MACE-MPA-0 (machine-learned potential) predicts that orthorhombic MnRhCu6 in Fmmm, orthorhombic (remark: without LO-TO splitting) has an ω_max(Γ) of 231 cm-1. SevenNet-l3i5 (machine-learned potential) predicts that Cs4KCuO2Se in P4/mmm (remark: without LO-TO splitting) has an ω_max(Γ) of 623 cm-1. SevenNet-l3i5+D3(BJ) (machine-learned potential) predicts that BaMg2GaO4F in I4/mcm (remark: without LO-TO splitting) has an ω_max(Γ) of 669 cm-1. PET-OMat-S (machine-learned potential) predicts that Ag2HgSiSe3Te in Cm (remark: without LO-TO splitting) has an ω_max(Γ) of 373 cm-1. MACE-MPA-0 (machine-learned potential) gives orthorhombic Ti5Ru6Al in Immm, orthorhombic (remark: without LO-TO splitting) an ω_max(Γ) of 327 cm-1. PET-OMat-S (machine-learned potential) predicts that trigonal BaCdAu2As2 in P-3m1, trigonal (remark: without LO-TO splitting) has an ω_max(Γ) of 140 cm-1. MACE-MPA-0+D3(BJ) (machine-learned potential) gives monoclinic Ca2Ti2SnO8 in C2/m, monoclinic (remark: without LO-TO splitting) an ω_max(Γ) of 652 cm-1. SevenNet-0 (machine-learned potential) predicts that tetragonal BaAl2ZrO6 in P4/mmm, tetragonal (remark: without LO-TO splitting) has an ω_max(Γ) of 883 cm-1. EAM (force field) predicts that hexagonal PtAg15 in P-6m2, hexagonal (remark: without LO-TO splitting) has an ω_max(Γ) of 181 cm-1. rVV10 predicts that rhombohedral CO2 in R-3c, rhombohedral (at 2 GPa) (remark: without LO-TO splitting) has an ω_max(Γ) of 2324 cm-1. In experiments on CO2 (alpha-CO2 (cubic), Pa-3), the highest zone-centre phonon is 2344 cm⁻¹ (film, 65 K, infrared transmission spectroscopy). DFT-PBEsol gives monoclinic ZrTi2Nb6 in C2/m, monoclinic (remark: without LO-TO splitting) an ω_max(Γ) of 203 cm-1. PET-OMat-S (machine-learned potential) predicts that ZrCr2AlC2 in P63/mmc (remark: without LO-TO splitting) has an ω_max(Γ) of 575 cm-1. DFT (r2SCAN) gives cubic Y3Tl in Pm-3m, cubic (remark: without LO-TO splitting) an ω_max(Γ) of 170 cm-1. MACE-MPA-0 (machine-learned potential) predicts that MnAuF6 in R-3 (remark: doubtful: it relaxed to a cell whose proportions differ from the given one's by over 8%; without LO-TO splitting) has an ω_max(Γ) of 451 cm-1. MACE-MPA-0 (machine-learned potential) predicts that Ir2Ni4Sn2C in P4/mmm (remark: without LO-TO splitting) has an ω_max(Γ) of 593 cm-1. DFT-PBEsol gives TiRu4Ge3 in I4/mmm (remark: without LO-TO splitting) an ω_max(Γ) of 314 cm-1.